Compound & Symmetry & Case & measured & Method & Calculated energy gap [eV] \\
\hline
MgGa2SiN4 & Pmm2 & in the MgGa2GeN4 lattice & - & HISS & 3.62 \\
Cs2H2FCl3 & Fmm2 & +2.4% uniaxial strain parallel to [100] & - & MN12-L & 4.03 \\
B2 CoFe & Pm-3m & -2.4% biaxial strain in the (110) plane & unstrained CoFe (phase not stated): band gap 0 eV (metallic, no gap) & HSE & 0.00 \\
TiAl2Si & Cmcm & - & - & r²SCAN & 0.00 \\
NbIr2 & I4/mmm & - & - & HSE & 0.00 \\
SrGa3Al4 & P4/mmm & - & - & HSE & 0.00 \\
HfTiN2 & R-3m & - & - & HSE & 0.00 \\
Mg2GeSiAs4 & I-4 & in the Mg2SnSiAs4 lattice & - & DFT-LDA & 0.69 \\
MgZnSSe & P-4m2 & - & - & N12 & 2.36 \\
Ti6PdPt & Pm-3 & ε_biax = +0.75% in the (110) plane & - & HSE & 0.00 \\
CuI & F-43m & on the lattice of CuAt & unstrained CuI (F-43m): band gap 2.95 eV & SOGGA & 0.94 \\
bixbyite In2O3 & - & (001) in-plane biaxial strain of +2.4%, no out-of-plane cell relaxation & unstrained In2O3 (cubic bixbyite, Ia-3): optical gap 3.75 eV & GGA-PBEsol & 0.77 \\